Calculated properties

1. cubic CrNiRuAl in F-43m: r2SCAN V/N 12.6 Å^3/atom
2. Mg8Ni2In in C2/m: r2SCAN V/N 19.0 Å^3/atom
3. tetragonal SrRhPdSb2 in P4/nmm: r2SCAN V/N 22.7 Å^3/atom
4. tetragonal FeAu8 in I4/mmm: r2SCAN V/N 17.1 Å^3/atom
5. hexagonal FeNi3 in P63/mmc: r2SCAN V/N 10.8 Å^3/atom [measured: FeNi3 (Pm-3m): volume 11.14 Å³/atom (diffraction)]
6. triclinic KCrSn2Br8 in P-1: r2SCAN+U+rVV10 V/N 31.3 Å^3/atom
7. monoclinic Fe2Rh3Ir5 in C2/m: r2SCAN V/N 13.7 Å^3/atom
8. monoclinic V2FePt2 in C2/m: r2SCAN V/N 14.1 Å^3/atom
9. rhombohedral CaMnIn2Cl6 in R-3: r2SCAN+U+rVV10 V/N 26.8 Å^3/atom
10. La5Ag in Cm: r2SCAN V/N 35.0 Å^3/atom
11. CsMgAsCl6 in P312: r2SCAN+rVV10 V/N 31.2 Å^3/atom
12. hexagonal SrZnSn in P63/mmc: r2SCAN V/N 28.2 Å^3/atom
13. trigonal LiCdMoF6 in P-31c: r2SCAN+U V/N 12.8 Å^3/atom
14. Ce3GeO8 in I-42m: r2SCAN V/N 13.1 Å^3/atom
15. monoclinic V5C2 in C2/c: r2SCAN V/N 10.6 Å^3/atom
16. orthorhombic Np2Rh3Ir3 in Pmmm: r2SCAN V/N 16.4 Å^3/atom
17. orthorhombic YFe2Al10 in Cmcm: r2SCAN V/N 15.3 Å^3/atom
18. tetragonal ordered LaPd2Sn1.5Ge0.5 in P-4m2: r2SCAN V/N 22.0 Å^3/atom
19. hexagonal ZrNb2AlB8 in P6/mmm: r2SCAN V/N 9.3 Å^3/atom
20. Tl2PuO4 in C2/m: r2SCAN V/N 18.6 Å^3/atom
21. C8H12Cl3N5Os in C2/c: r2SCAN+rVV10 V/N 11.0 Å^3/atom
22. rhombohedral Sc3MgZn8 in R3m: r2SCAN V/N 16.4 Å^3/atom
23. Mo3Co3N in Fd-3m: r2SCAN V/N 11.9 Å^3/atom
24. triclinic C20H17N3O3 in P1: r2SCAN+rVV10 V/N 9.4 Å^3/atom [measured: volume 10.45 Å³/atom (293 K, diffraction)]